{"compound": "Ru₇Ta", "space_group": "P-6m2", "method": "DFT (r2SCAN)", "phonon-limited resistivity at 300 K [μΩ cm]": 24}
{"compound": "BiPdMg", "space_group": "F-43m", "method": "DFT (r2SCAN)", "phonon-limited resistivity at 300 K [μΩ cm]": 11}
{"compound": "La2Ru2Ga2C", "space_group": "C2/m", "method": "DFT (r2SCAN)", "phonon-limited resistivity at 300 K [μΩ cm]": 59}
{"compound": "NiFe₇", "space_group": "Im-3m", "method": "DFT-PBEsol", "phonon-limited resistivity at 300 K [μΩ cm]": 8}
{"compound": "MnP-type RhGe", "method": "DFT (r2SCAN)", "phonon-limited resistivity at 300 K [μΩ cm]": 41, "experimental value": "RhGe (P213): resistivity 150 μΩ cm (300 K)"}
{"compound": "SnZnSc", "space_group": "P6₃/mmc", "method": "DFT (r2SCAN)", "phonon-limited resistivity at 300 K [μΩ cm]": 26}
{"compound": "RhLa₂N₃", "space_group": "Immm", "method": "DFT (r2SCAN)", "phonon-limited resistivity at 300 K [μΩ cm]": 18}
{"compound": "Al₂ZnAg", "space_group": "R-3m", "method": "DFT (r2SCAN)", "phonon-limited resistivity at 300 K [μΩ cm]": 8}
{"compound": "PtSrSi₃", "space_group": "I4mm", "method": "PBEsol with spin–orbit coupling", "phonon-limited resistivity at 300 K [μΩ cm]": 22}
{"compound": "Mn₂LuGe₂", "space_group": "I4/mmm", "method": "DFT-PBEsol", "phonon-limited resistivity at 300 K [μΩ cm]": 90}
{"compound": "RhTi₂", "space_group": "I4/mmm", "method": "DFT (r2SCAN)", "phonon-limited resistivity at 300 K [μΩ cm]": 10}
{"compound": "Sn₂Ca₆ON", "space_group": "Fm-3m", "method": "PBEsol with spin–orbit coupling", "phonon-limited resistivity at 300 K [μΩ cm]": 43}